DFT results

DFT-PBE gives tetragonal WLu$_{2}$O$_{6}$ (P4$_{2}$/mnm, tetragonal) a V/N of 13.3 A^3/atom. In experiments on WLu2O6 (P2/c), the volume is 11.96 Å³/atom (300 K, diffraction). DFT (r2SCAN) predicts that SrLuO2F (P-3m1) has a V/N of 14.4 A^3/atom.